Simulation summary

Experimentally, InAs (wurtzite, P63mc) has a band gap of 0.44 eV (nanostructure, 300 K, polarized photocurrent spectroscopy). According to PW91, wurtzite InAs [P63mc] (cell parameters taken from InP) (remark: doubtful: the gap is so narrow that the bands may be crossed or inverted) has a theoretical band gap of 0.0 eV.

According to PBE+D3(BJ), TiReS3Se [P3m1] (cell parameters taken from WReS3Se) has a theoretical band gap of 0.0 eV.

At the hybrid DFT (HSE06) level, half-Heusler ScAuSn (under uniaxial strain of +3% in the [001] direction, other dimensions fixed) shows a theoretical band gap of 0.2 eV.

According to DFT (PBEsol), K2TaCl6 [Fm-3m] (under 0.5 GPa pressure) has a theoretical band gap of 0.0 eV.

At the DFT (PBE) level, ZrPdSi2 [Pmn21] (+2% uniaxial strain along [001], other dimensions held) shows a theoretical band gap of 0.0 eV.

Experiment gives Si (P63/mmc) an optical gap of 1.2 eV (4H, single crystal). According to hybrid DFT (HSE06), hexagonal diamond Si [P63/mmc] has a theoretical band gap of 1.0 eV.

According to revTPSS, Ti4CN [I-4m2] (uniaxial [100] strain of +2%) has a theoretical band gap of 0.0 eV.

At the PBE0@PBE level, AuLi7O4 [R-3m] (under 16 GPa pressure) shows a theoretical band gap of 5.1 eV.

At the DFT (PBEsol) level, TiMoC2 [R-3m] shows a theoretical band gap of 0.0 eV.

Measurements on In0.5Al0.5P (zincblende random alloy, F-43m) find a smallest direct gap of 2.6 eV (film, low-temperature optical absorption). At the DFT (PBEsol) level, InAlP2 [F-43m] shows a theoretical band gap of 1.2 eV.

In the lab, SiC (P63mc) shows a band gap of 3.26 eV (4H polytype). According to GW (G0W0@PBE), 4H-SiC has a theoretical band gap of 3.1 eV.

At the HSE06@PBE level, CdZn2S3 [R3] (-2% biaxial strain in the (0001) plane) shows a theoretical band gap of 2.6 eV.